Calculated properties

YNiAu (P21/c, no. 14), (001) surface plane, 6.8 Å film / DFT (r2SCAN) / vacuum work function 3.79 eV
beta-BaCu2S2 / DFT (r2SCAN) / lattice parameter along the a axis 3.888 Å / c-axis lattice parameter 12.63 Å; vs measured: a = 3.91 Å
2H delafossite cuprous aluminate, (10-10) surface plane, 7.4 Å film / hybrid DFT (HSE06) / theoretical direct band gap 3.762 eV
Cs2ScInO4 (P2/m, no. 10) / DFT (PBEsol) / hole effective mass (harmonic mean over directions) 0.895 m_0